Computed values

[DFT (PBEsol)] GaAl2N3 (space group Pmmn): volume per atom = 8.7 Å³ per atom
[SevenNet-0 (machine-learned potential)] CoNiF4 (space group Cmmm): bulk elastic modulus = 92 GPa
[AM05] intermetallic CuNb (space group Cmcm, No. 63): density of states N(E) averaged over approximately E_F ± 0.2 eV = 0.788 states/eV per atom
[DFT (PBEsol)] ordered In1.5Ga0.5NAs (space group P-4m2, No. 115): bulk elastic modulus = 87 GPa
[DFT (LDA)] YHF2 (space group P4/mmm, No. 123): stiffness matrix element C13 = 6.30 GPa, stiffness matrix element C33 = 102.9 GPa, stiffness matrix element C44 = 6.96 GPa
[PET-OMAD-S+D3(BJ) (machine-learned potential)] ordered YSc0.5In0.5N2 (space group I4/mmm, No. 139), +2% (110) biaxial strain, out-of-plane dimension fixed (remark: without LO-TO splitting): highest Γ-point phonon frequency = 494 cm⁻¹
[DFT (LDA)] rock-salt cadmium monosulfide (space group Fm-3m, No. 225): volume per atom = 19.2 Å³ per atom; vs measured: CdS (F-43m): volume 24.81 Å³/atom (diffraction)
[PET-OMat-S (machine-learned potential)] RuCo2Pd (space group P4/mmm): stiffness matrix element C11 = 160.3 GPa, stiffness matrix element C12 = 212.0 GPa, stiffness matrix element C13 = 148.7 GPa, stiffness matrix element C33 = 165.2 GPa, stiffness matrix element C44 = 104.6 GPa, largest normal-mode wavenumber at the simulation cell's Brillouin-zone center = 219.8 cm⁻¹
[DFT (r2SCAN)] Ge4Si3C (space group Cm, No. 8), -3.6% equibiaxial strain in (001): volume per atom = 17.8 Å³ per atom
[LAK] intermetallic Y4Pd4AlBi (space group P4/m, No. 83): density of states N(E) averaged over approximately E_F ± 0.2 eV = 0.518 states/eV per atom
[optB86b-vdW] WMo3S8 (space group Pmm2): hole eff. mass (directional harmonic avg.) = 0.763 mₑ
[DFT (PBEsol)] CoPdSi4 (space group R-3m), -3% uniaxial strain along [0001], other dimensions held (remark: doubtful: the average over energy may be far from the value at the Fermi level itself, and can even change the other way): density of states N(E) averaged over approximately E_F ± 0.4 eV = 0.209 states/eV per atom